Calculations on Hf3CN2 (space group P2_1/m) with DFT (r2SCAN) yield an enthalpy of formation of -1.78 eV/atom.
With MACE-MPA-0 (machine-learned potential), we obtain for ordered Ga0.4Al0.6P (space group Imm2) an enthalpy of formation of -0.55 eV/atom.
Calculations on PbSrZr2O6 (space group Cmmm) with DFT (r2SCAN) yield an enthalpy of formation of -3.19 eV/atom.
With LAK, we obtain for CdPbTe2 (space group R3m) an enthalpy of formation of -0.46 eV/atom.
With DFT (PBE), we obtain for ordered Hf0.75Ti0.25SSe (space group P3m1) (remark: doubtful: it includes the strain energy of another functional's geometry) an enthalpy of formation of -1.44 eV/atom.
With DFT (LDA), we obtain for ZnSnGe2O4 (space group Cm) (remark: doubtful: it includes the strain energy of another functional's geometry) an enthalpy of formation of -1.32 eV/atom.
Calculations on TaWMoRu (space group F-43m) with AM05 yield an enthalpy of formation of -0.09 eV/atom.
Calculations on Ge3Sb2Se3Te3 (space group C2/m) with optB88-vdW (remark: doubtful: it includes the strain energy of another functional's geometry) yield an enthalpy of formation of -0.11 eV/atom.
Calculations on ordered PbZnSeTe0.5S0.5 (space group P3m1) with PET-MAD-S 1.6 (machine-learned potential) yield an enthalpy of formation of -0.56 eV/atom.
With MACE-MPA-0 (machine-learned potential), we obtain for AlGaZnO4 (space group R3m) an enthalpy of formation of -2.18 eV/atom.
With SevenNet-l3i5 (machine-learned potential), we obtain for Zn4GeSiO8 (space group I-4) an enthalpy of formation of -1.79 eV/atom.
With DFT (PBE), we obtain for WCr3Al2C2 (space group P3m1) (remark: doubtful: it includes the strain energy of another functional's geometry) an enthalpy of formation of -0.15 eV/atom.
With LAK, we obtain for AlB7As8 (space group Imm2) (remark: doubtful: it includes the strain energy of another functional's geometry) an enthalpy of formation of 0.42 eV/atom.
Calculations on Co3BN3 (space group P4/mmm) with DFT (r2SCAN) (remark: not the ground state; doubtful: it includes the strain energy of another functional's geometry) yield an enthalpy of formation of 0.27 eV/atom.
Calculations on Pb2ZrSnO6 (space group Amm2) with DFT (r2SCAN) (remark: doubtful: it includes the strain energy of another functional's geometry) yield an enthalpy of formation of -2.23 eV/atom.
Calculations on Cu3BiPAs2 (space group P-6m2) with PET-MAD-S 1.6 (machine-learned potential) yield an enthalpy of formation of 0.59 eV/atom.
Calculations on ordered K0.5Li0.5CuTe (space group P-3m1) with LAK (remark: doubtful: it includes the strain energy of another functional's geometry) yield an enthalpy of formation of -0.62 eV/atom.
Calculations on ordered Ba0.5Sr0.5Hf0.5Zr0.5O3 (space group P4/nmm) with DFT (PBEsol) yield an enthalpy of formation of -3.43 eV/atom.
With DFT (PBE), we obtain for ordered Ga0.8Al0.2As0.2Sb0.8 (space group Cm) an enthalpy of formation of -0.19 eV/atom.
With DFT (r2SCAN), we obtain for PdCo5 (space group P-6m2) (remark: doubtful: it includes the strain energy of another functional's geometry) an enthalpy of formation of 0.05 eV/atom.
With PET-OMAD-S (machine-learned potential), we obtain for TaMoAs2Cl2 (space group P-6m2) (remark: doubtful: it includes the strain energy of another functional's geometry) an enthalpy of formation of -0.48 eV/atom.
Calculations on VReS2Se2 (space group P-6m2) with rev-vdW-DF2 yield an enthalpy of formation of -0.56 eV/atom.
Calculations on Zr3C2N (space group P-31m) with DFT (PBEsol) yield an enthalpy of formation of -1.12 eV/atom.
Calculations on AgCu5Pb2 (space group Amm2) with DFT (PBEsol) yield an enthalpy of formation of 0.22 eV/atom.
With DFT (PBEsol), we obtain for Ti2WNiSi4 (space group Pm) an enthalpy of formation of -0.47 eV/atom.
With SevenNet-l3i5 (machine-learned potential), we obtain for Cu2ZnPbO4 (space group P-3m1) an enthalpy of formation of -0.69 eV/atom.
Calculations on HgSnBi2 (space group R3m) with PET-MAD-S 1.6 (machine-learned potential) yield an enthalpy of formation of 0.12 eV/atom.
With DFT (PBE), we obtain for Ca5Co17Ge6Si2 (space group Amm2) an enthalpy of formation of -0.23 eV/atom.
With vdW-DF-cx, we obtain for WSnSe4 (space group P-6m2) an enthalpy of formation of -0.23 eV/atom.
When NbO2 (I41/a) is measured, the formation enthalpy is -796 kJ/mol (298 K, thermochemical tables). Calculations on NbO2 (space group I4_1/amd) with MACE-MPA-0 (machine-learned potential) yield an enthalpy of formation of -2.60 eV/atom.
With MACE-MPA-0 (machine-learned potential), we obtain for TiGeO4 (space group Cmmm) an enthalpy of formation of -2.48 eV/atom.
Calculations on PtSe (space group P6_3/mmc) with DFT (PBEsol) yield an enthalpy of formation of -0.07 eV/atom.